Within DFT (LDA), the AuAg3(001) surface in C2/m (t_film = 4.9 Å) is found to have a mean nearest-neighbour distance of 2.721 Å, a slab thickness d between the centres of the outermost atoms of 3.734 Å and a smallest interatomic separation of 2.703 Å.

A (0001) film of Ti (about 9 Å thick) was studied in DFT-r2SCAN, where its near-Fermi-level density of states (DOS, window half-width ≈ 0.2 eV) equals 1.546 states/eV per atom.

Within MACE-MPA-0 (machine-learned potential), CaGe2Sn3O6 in Cm is found to have a volume of 19 Å3/atom.

Within DFT-PBEsol, the ScGaO3(001) surface in Pnma (t_film = 10.0 Å) is found to have an electron affinity of 3.6 eV.

Within rev-vdW-DF2, a Bi substitutional on Te (Bi_{Te}) in WMoS2Te2 in P-6m2 (1 out of 8) is found to have a substitution energy of 1.0 eV.

Within PET-OMat-S+D3(BJ) (machine-learned potential), HfSnS4 in Imma is found to have an E_form of -1.1 eV atom⁻¹.

Within PBE+D3(BJ), a freestanding sheet of BiSbSeTe2 in C2/m (1-layer) is found to have a mean nearest-neighbour distance of 2.992 Å, an out-of-plane distance between the outermost atoms of 7.217 Å, an a-axis length of 4.208 Å and a b of 7.306 Å.

As measured, K3SbS4 (Cmc21) has a volume of 29.12 Å³/atom (diffraction). Within DFT-PBE, orthorhombic K3SbS4 is found to have a volume of 31 Å3/atom.

Experimentally, bulk AlP (zincblende, F-43m) has a smallest direct gap of 3.62 eV (298 K). Within DFT-PBEsol, the AlP(0001) surface in R-3m (t_film = 6.6 Å) is found to have a calculated minimum direct band gap of 1.809 eV.

the tetragonal LiBO2(110) surface (t_film = 6.0 Å) was studied in rSCAN, where its electron affinity equals 0.7 eV.

A Sn substitutional on Cr (Sn_{Cr}) in MnCr2O4 in I41md (1 out of 8) was studied in DFT (LDA), where its a-axis length equals 5.928 Å, its length of lattice vector c equals 8.143 Å, its mean dopant–neighbour distance over the 6 closest atoms equals 2.084 Å and its change in cell volume per atom equals 3.208 %.

GaAlNAs in P3m1 was studied in DFT-PBEsol, where its a-axis length equals 3.567 Å and its length of lattice vector c equals 5.984 Å.

Within DFT (LDA), YScAlN3 in P3m1 is found to have a volume of 11 Å3/atom.

Experiment gives EuS (Fm-3m) a saturation moment per atom of 3.4 μB. EuS in Fm-3m was studied in DFT-r2SCAN, where its magnetic moment equals 3.5 μB/atom.

Within DFT-PBEsol, a (100) film of W2MoSi6 (about 12 Å thick ({112} on the underlying tetragonal axes), with As for the outermost Si) is found to have a mean nearest-neighbour distance of 2.519 Å, an out-of-plane distance between the outermost atoms of 11.41 Å and a nearest-neighbour distance from a substitution site to the rest of the slab of 2.443 Å.

Within DFT (LDA), Cd2Zn3S4Se in R3m is found to have an effective mass of electrons of 0.12 mₑ.